DFT results

Within PBE+D2, B20 RuSi(001) surface (9.5 Å slab) is found to have a work function of 4.60 eV. Within DFT (PBE), trigonal Mg3SSeTe(11-20) surface (P3m1) (8.6 Å slab) is found to have a surface energy of 0.34 J/m². α-CdO4S was studied in DFT (PBEsol), where its lattice constant a equals 6.519 Å, its lattice constant b equals 4.736 Å, its lattice constant c equals 4.768 Å, its density equals 4.703 g/cm³, its mean distance to the nearest neighbour equals 1.612 Å and its shortest distance between two atoms equals 1.479 Å. When it is measured, a = 6.558, b = 4.698, c = 4.719 Å (diffraction, on the paper's own axes) and the density is 4.69 g/cm³ (rhombic). A slab cut parallel to the (100) plane of BiIn (thickness ~10 Å, P replacing the outermost Bi atoms) was studied in RPBE, where its work function equals 4.19 eV.